Calculated properties

SevenNet-l3i5 (machine-learned potential) run on MgLaNi2As2 in P-3m1, No. 164 (remark: without LO-TO splitting) finished: highest zone-center phonon frequency = 248 cm⁻¹
SevenNet-0 (machine-learned potential) run on NiFe in P2/m, No. 10 finished: volume = 11.2 Å³ per atom [observed: NiFe (P4/mmm): volume = 11.49 Å³/atom (diffraction)]